Calculated properties

Q: What does DFT-LDA give for C15 NaAu2 (-1% biaxial strain in the (001) plane)?
A: The volume per atom is 19 Å³ per atom.
Experimentally, unstrained NaAu2 (Fd-3m) has a volume of 20.16 Å³/atom (diffraction).

Task: estimate the B3LYP result for orthorhombic BNbO4 (space group Cmmm) (on the lattice of BVO4).
Answer: calculated smallest valence-to-conduction band gap at the same k-point 0.989 eV

Task: estimate the EAM (force field) result for rhombohedral PtAgCu3 (space group R3m) (+3.6% biaxial strain in the (11-20) plane, other dimensions held).
Answer: strain energy per atom 27.67 meV/atom and average in-plane stress (tensile positive) 8.511 GPa

Q: What does GGA-PBEsol give for tetragonal WSbO4 (space group I41/a)?
A: The DOS within ~0.4 eV of E_F is 0.443 states/eV per atom.

Task: estimate the PBE0@PBE result for cubic Tl2TeCl6 (space group Fm-3m) (+2% uniaxial strain along [001]).
Answer: calculated VBM–CBM gap 3.7 eV

Task: estimate the DFT-LDA result for C (space group Fd-3m) (-1.5% uniaxial strain along [110]).
Answer: minimum optical phonon frequency ω_min at the Γ point (imaginary modes negative) 1322 cm-1, average high-frequency dielectric constant 5.752 and static refractive index n(0) averaged over directions 2.398
When unstrained C (diamond, Fd-3m) is measured, the electronic permittivity is 5.66 and the refractive index is 2.4173 (at 589 nm, 298 K).

Task: estimate the GGA-PBE result for tetragonal RuPdZnPb (space group P4mm).
Answer: volume per atom 17 Å³ per atom

Q: What does MS2 give for monoclinic LiCrS2 (space group C2/m)?
A: The total magnetic moment per atom is 0.0 μ_B/atom.

Q: What does WC give for trigonal PbCdS2 (space group P3m1)?
A: The formation energy from the elements is -0.5 eV per atom.

Q: What does PBE+U give for buetschliite-type K2MnSe2O6?
A: The highest spin moment of any atom is 4.640 Bohr magnetons.

Task: estimate the GGA-PBE result for a two-dimensional crystal of ZrS2 (-1% biaxial strain in its plane) (remark: without LO-TO splitting).
Answer: top zone-centre optical mode 340 cm-1

Q: What does DFT-LDA give for Pb3ZrTi2O9 (space group Cm)?
A: The volume per atom is 13 Å³ per atom.

Task: estimate the rev-vdW-DF2 result for trigonal PbZnS2 (space group P3m1).
Answer: volume per atom 23 Å³ per atom

Task: estimate the r²SCAN result for tetragonal Hf3NbO8 (space group P-4m2) (+2% biaxial strain in the (001) plane, other dimensions held) (remark: doubtful: it includes the strain energy of another functional's geometry).
Answer: strain energy per atom 30.81 meV/atom

Task: estimate the MACE-MPA-0 (machine-learned potential) result for rhombohedral BaMgOS (space group R3m).
Answer: single-crystal elastic constant C11 -124.9 GPa, single-crystal elastic constant C12 245.3 GPa, single-crystal elastic constant C13 32.31 GPa, single-crystal elastic constant C33 107.2 GPa and single-crystal elastic constant C44 -3.71 GPa

Task: estimate the GGA-PBEsol result for monoclinic Zn2SiGeP4 (space group Pc).
Answer: hole effective mass (harmonic mean over directions) 0.300 mₑ

Task: estimate the MACE-MPA-0 (machine-learned potential) result for O2-LiCoO2 (space group P63mc) (-0.75% biaxial strain in the (0001) plane).
Answer: strain energy per atom 1.233 meV/atom and average in-plane stress (tensile positive) -3.114 GPa

Task: estimate the GGA-PBE result for monoclinic ordered Hf0.5Ti0.5I4 (space group P2) (remark: doubtful).
Answer: electron band mass 2.32 mₑ

Task: estimate the GW (G0W0 from PBE) result for AlAs (-4.5% biaxial strain in the (001) plane, other dimensions held).
Answer: calculated smallest valence-to-conduction band gap at the same k-point 3.163 eV
As measured, unstrained AlAs (cubic, F-43m) has a smallest direct gap of 2.95 eV.

Q: What does r²SCAN give for trigonal In5GaP5Sb (space group P3m1) (on the lattice of In5GaAs5Sb)?
A: The compression modulus is 42 GPa.

Q: What does GGA-PBEsol give for Ru7Pt3 (space group Amm2)?
A: The unit-cell parameter a is 4.317 Å, the b-axis length is 2.716 Å, the c-axis length is 23.57 Å, the theoretical density is 15.54 g/cc, the mean nearest-neighbor separation is 2.655 Å and the min. Pt–1NN distance is 2.656 Å.

Q: What does r²SCAN give for YPdIn (space group F-43m)?
A: The DOS within ~0.2 eV of E_F is 1.385 states/eV per atom and the average Fermi velocity is 2.798 10⁵ m/s.

Q: What does DFT-LDA give for paraelectric LiNbO3 (+3% biaxial strain in the (0001) plane, other dimensions held)?
A: The mean nearest-neighbor separation is 2.001 Å, the min. O–1NN distance is 1.988 Å and the longest O bond length in the first coordination shell is 2.052 Å.

Q: What does GGA-PBEsol give for hexagonal Sn3Sb4 (space group P63/m) (at 4.5 GPa)?
A: The volume per atom is 25 Å³ per atom.

Q: What does MS2 give for Cs3LaBr6 (space group Fm-3m)?
A: The electron band mass is 0.48 mₑ.

Q: What does GGA-PBEsol give for rhombohedral LaBiFe2O6 (space group R32) (spins ferromagnetic)?
A: The formation energy from the elements is -1.9 eV per atom.

Task: estimate the GGA-PBE result for HfSiC2 (space group R3m).
Answer: theoretical density 7.211 g/cc, mean nearest-neighbor separation 1.976 Å, unit-cell parameter a 3.310 Å, c-axis length 16.79 Å and average distance from the Hf site to its 4 nearest neighbors 2.137 Å

Task: estimate the HSE result for monoclinic Ti2SiO6 (space group C2) (-3% uniaxial strain along [001]).
Answer: calculated VBM–CBM gap 5.5 eV

Q: What does GGA-PBE give for cubic NiGaAs (space group F-43m)?
A: The single-crystal elastic constant C44 is 33.92 GPa, the Poisson's ratio (Hill) is 0.368, the longitudinal sound speed in the polycrystalline material is 4.568 km s⁻¹, the polycrystalline transverse sound velocity is 2.087 km s⁻¹ and the elastic-constant Debye temperature T_D is 277.6 K.

Task: estimate the MACE-MPA-0 (machine-learned potential) result for tetragonal Ag6InSn (space group P4/mmm).
Answer: volume per atom 19 Å³ per atom

Q: What does HSE give for trigonal SnSe2 (space group P-3m1) (on the lattice of SnS2)?
A: The calculated VBM–CBM gap is 0.6 eV.
Measurements on unstrained SnSe2 (trigonal, P-3m1) find a band gap of 0.97 eV (indirect).

Task: estimate the PET-MAD-S 1.6 (machine-learned potential) result for orthorhombic B3Al2P3As2 (space group Imm2).
Answer: minimum optical phonon frequency ω_min at the Γ point (imaginary modes negative) 92.79 cm-1